| compound | space group | system | functional | remark | result | observed |
|---|---|---|---|---|---|---|
| KSbS2 | R-3m | - | LDA | - | bulk modulus B 51 GPa | - |
| ordered Mg0.5Zn0.5O | No. 123 | -1.5% [110] uniaxial strain | GLLB-SC | - | computed bandgap 3.31 eV | Mg0.5Zn0.5O (alloy): band gap = 4.5 eV (film, metastable solid solution) |
| GePbCSn | No. 160 | - | rev-vdW-DF2 | - | ρ 7.034 g/cm³; mean distance to the closest neighbouring atom 2.358 angstrom; lattice parameter a 4.057 angstrom; lattice constant c 20.39 angstrom; average Pb-site bond length (3 nearest neighbors) 2.444 angstrom | - |
| CaGa2As2 | R-3m | +2% uniaxial strain along [11-20] | PBE+D3(BJ) | without LO-TO splitting | top zone-centre optical mode 279 cm⁻¹ | - |
| ordered In0.75Ga0.25P | No. 215 | - | HSE06@PBE | - | computed direct band gap 1.557 eV | In0.75Ga0.25P (P63mc): band gap = 1.6 eV (nanostructure, 10 K, photoluminescence assigned to band-to-band emission) |
| CSi2 | No. 156 | - | r²SCAN | - | Debye temperature ΘD from the average sound velocity 793.0 K | - |
| Mg2Zn3O5 | R3m | -2.4% biaxial strain in the (0001) plane, other dimensions held | PET-OMat-S (machine-learned potential) | - | total energy per atom referenced to zero strain 13.61 meV/atom; mean biaxial stress (tension positive) -7.712 GPa | - |
| ordered Sc0.8In0.2N | No. 71 | uniaxial strain ∥ [001]: +2.4%, transverse dimensions constant | LDA | - | CBM effective mass 0.29 m0 | - |